MACE-MPA-0 (machine-learned potential) run on Rh4AgLi (Pmmm), +1.2% shear deformation between [010] and [001] finished: energy difference ΔE with respect to the unstrained lattice = 0.466 meV per atom, shearing stress (τ) = 0.865 GPa
SevenNet-l3i5 (machine-learned potential) run on Ti6FeRuRh4 (I4/mmm) (remark: doubtful: it relaxed to a cell whose proportions differ from the given one's by over 8%) finished: G_H = 29.23 GPa, Young's modulus (Voigt–Reuss–Hill average) = 83.12 GPa, maximum zone-centre vibrational frequency of the computational cell = 293.4 cm-1, energy of mixing ΔE_mix (reference states: Ti3FeRh2 and Ti3RuRh2, both in space group P4/mmm) = 1.407 meV per atom, polycrystalline Poisson's ratio ν (Hill average) = 0.422, speed of sound (longitudinal, polycrystalline) = 5.177 km s⁻¹
PBEsol run on MgInAlO4 (R3m), +2% axial strain in the [0001] direction finished: atomic volume = 11.3 Å³ per atom
PBEsol run on K2HgSnSSe3 (Cm) (remark: doubtful) finished: harmonic mean of the directional hole effective masses = 1.122 m₀
r²SCAN run on Ag5ScF8 (C2/m) finished: average electron effective mass = 0.55 m₀
HSE12 run on BaS2 (I4/mcm) finished: theoretical band gap = 2.69 eV [expt.: BaS2 (C2/c): band gap 2.72 eV (nanostructure, diffuse reflectance)]
rVV10 run on HfTiTe6 (Pm) finished: density of electronic states g(E) within roughly 0.2 eV on either side of the Fermi level = 0.338 states/eV per atom
LMBJ run on Sr2PdH4 (I4/mmm) finished: harmonic mean of the directional hole effective masses = 1.143 m₀
HSE06 run on TiCu3In4 (P4/mmm) finished: wavenumber of the lowest-lying optical phonon at the Brillouin zone centre (negative if imaginary) = 59.94 cm-1
LDA run on LiSrAs (P4/nmm), constrained to the LiSrP lattice finished: theoretical direct gap E_g,dir = 0.602 eV
SevenNet-l3i5 (machine-learned potential) run on MgZnSe2 (R-3m), under biaxial strain of -3.6% in the (10-10) plane finished: atomic volume = 19.9 Å³ per atom
r2SCAN+rVV10 run on BeZn3Hg2S5Se (Cm) finished: theoretical direct gap E_g,dir = 1.117 eV